Computed values

1. CaMnFeAs2 (100) surface [I-4m2], 5.7 Å thin film: LDA computed band-gap energy 0.00 eV
2. 2H-WTe2 [P63/mmc], sheet, 3 layers: PBE0@PBE computed band-gap energy 1.95 eV [measured: WTe2 (1T', 6-layer polytype): band gap 0.06 eV (quantum spin Hall monolayer on bilayer graphene/6H-SiC, ARPES)]
3. rhombohedral LaAlO3: PBE0 computed band-gap energy 6.24 eV [measured: band gap 5.6 eV (single crystal, optical measurement)]
4. Ga2Al3 [C2/m], (010) surface, 10.3 Å film: PBEsol computed band-gap energy 0.00 eV
5. FeVO4 [Cmcm]: SCAN (remark: not the ground state) computed band-gap energy 0.76 eV [measured: FeVO4 (P-1): optical gap 2.1 eV]
6. reidite (ZrSiO4): PBE computed band-gap energy 4.19 eV [measured: ZrSiO4 (amorphous): band gap 6.0 eV]
7. 3R-MoS2, two-dimensional structure, 4 monolayers: LDA (VWN) computed band-gap energy 0.80 eV
8. wurtzite CdSe (10-10) surface, 14.9 Å thin film: PBEsol computed band-gap energy 1.01 eV [measured: bulk CdSe (P63mc): band gap 1.8 eV (295 K)]